Formula	Space group	Case	Theory	Remark	Result	expt.
LuWO4	Cmmm	-	r2SCAN	-	density of states within about 0.2 eV of the Fermi level 0.421 states/eV per atom; shear modulus (Hill average) 84.21 GPa; Young's modulus (Hill average) 222.4 GPa; Poisson's ratio (Hill average) 0.321; longitudinal speed of sound in a polycrystal 5.844 km/s; transverse speed of sound in a polycrystal 3.002 km/s	-
MgCd3S2Se2	R3m	-	HSE06	-	calculated band gap 0.95 eV	-
CsRbK2OI2	I4mm	-	r2SCAN	-	lowest optical phonon at the zone centre (negative if imaginary) 33.77 cm⁻¹; mean electronic relative permittivity 2.837; long-wavelength refractive index (mean over directions) 1.684	-
MgY2O4	Cmcm	-	vdW-DF-cx	-	formation energy -3.44 eV/atom	-
Sn2AlTaO6	R-3	at the lattice parameters of Pb2AlTaO6	PBEsol	-	mean distance to the nearest neighbour 2.068 Å; mean distance from the Sn site to its 12 nearest neighbours 2.773 Å	-
AlB4N5	I-4m2	(001) biaxial strain, ε∥ = -2.25%, ε⊥ = 0	r2SCAN	-	calculated smallest direct gap 4.464 eV	-
PdCuZnAl	P4mm	-	LDA	doubtful: it includes the strain energy of another functional's geometry	formation energy -0.46 eV/atom	-
SrAlB2O6	R-3	at the lattice parameters of SrInB2O6	PBEsol	-	density of states within about 0.2 eV of the Fermi level 0.573 states/eV per atom	-
KIrSe2	R-3m	-	HSE06	-	formation energy -0.81 eV/atom	-
Zn4HgO5	I4/m	-	mBEEF	-	volume 10.9 Å³/atom	-
Mg2Zn2S3Te	Amm2	under uniaxial strain of -3.6% in the [010] direction	r2SCAN	without LO-TO splitting	highest zone-center phonon frequency 396 cm-1	-
ScAlN2	Pmc21	-	WC	-	calculated smallest direct gap 2.235 eV	-
PdPtTe2	Pmmm	-	PBEsol+DMFT	-	largest lasting moment of a d shell in the paramagnet 0.017 μB; largest instantaneous moment of a d shell 0.701 μB; mass enhancement of the quasiparticles 1.010	-
Mg4RhAg	P4/mmm	at 1.5 GPa	PBEsol	-	volume 17.4 Å³/atom	-
KMgTlF4	I4mm	-	r2SCAN	-	mean electron effective mass 0.60 m_e	-
Cs2NaAsBr2Cl4	I4/mmm	-	PBEsol	doubtful	hole mass (harmonic mean over directions) 2.477 m_e	-
Ir4As4TeSe3	R3	-	PET-OMAD-S (machine-learned potential)	-	volume 18.1 Å³/atom	-
Ni3PdZn4As4	P-43m	-	LAK	doubtful: it includes the strain energy of another functional's geometry	formation energy -0.20 eV/atom	-
CaPd2Ge2	I4/mmm	-	r2SCAN	-	density of states within about 0.2 eV of the Fermi level 0.498 states/eV per atom; Drude plasma energy (mean over directions) 5.452 eV; Drude plasma energy (in the basal plane) 5.278 eV; Drude plasma energy (along c) 5.786 eV; resistivity times mean free path, ρλ (mean over directions) 11.12 10⁻¹⁶ Ω m²; resistivity times mean free path, ρλ (in the basal plane) 10.88 10⁻¹⁶ Ω m²	-
Y6Cu2AlIn3	I4mm	-	HISS	-	volume 24.3 Å³/atom	-
NaAlAsH	P63mc	under uniaxial strain of -2% in the [11-20] direction	DD-PBE0	-	calculated smallest direct gap 3.542 eV	-
Ti2InS	R3m	-	PET-MAD-S 1.6 (machine-learned potential)	-	volume 17.6 Å³/atom	-
Mg4SSe3	Pm-3m	-	HSE06	-	calculated band gap 2.80 eV	-
ZnSe	R3m	-	PBEsol	-	volume 22.4 Å³/atom	ZnSe (F-43m): volume 22.55 Å³/atom (diffraction)